Simulation summary

r2SCAN gives thallium tetrafluoroaluminate in Cmcm, orthorhombic a volume of 14.8 Å³/atom. Experiment gives TlAlF4 (P4/mmm) a volume of 14.23 Å³/atom (diffraction).